DFT results

DFT-HSE06 predicts that Sr5Ta4O15 in P-3c1 has a V/N of 13 Å³/atom.
When Cs3TlF6 (I4/mmm) is measured, the volume is 22.22 Å³/atom (diffraction). DFT-r2SCAN predicts that Cs3TlF6 in R-3c, #167 has a V/N of 25 Å³/atom.
Experimentally, Li2PdF6 (P21/c) has a volume of 10.73 Å³/atom (diffraction). r²SCAN+rVV10 gives Li2PdF6 in C2/m, #12 a V/N of 11 Å³/atom.
r²SCAN+rVV10 predicts that Cs2GdAlTe4 in I-42m, #121 has a V/N of 39 Å³/atom.
DFT-r2SCAN predicts that KCoFeS2 in I-4m2, #119 has a V/N of 19 Å³/atom.
In the lab, Ba2ZrO4 (I4/mmm) shows a volume of 17.16 Å³/atom (diffraction). DFT-r2SCAN predicts that Ruddlesden-Popper Ba2ZrO4 has a V/N of 17 Å³/atom.
r²SCAN+rVV10 predicts that Sr4Ni11O25 in P-1, #2 has a V/N of 12 Å³/atom.
r²SCAN+rVV10 predicts that lithium magnesium nitride (LiMgN) in P4/nmm, #129 has a V/N of 11 Å³/atom.
In the lab, Ca7Au3 (Pbca) shows a volume of 31.17 Å³/atom (diffraction). DFT-r2SCAN gives Ca7Au3 in P63mc a V/N of 31 Å³/atom.
DFT-r2SCAN gives TlLuF6 in P-6m2 a V/N of 11 Å³/atom.
DFT-r2SCAN gives USiSe in I4/mmm, #139 a V/N of 22 Å³/atom.
DFT-r2SCAN gives SrAlGeF in P3m1, #156 a V/N of 21 Å³/atom.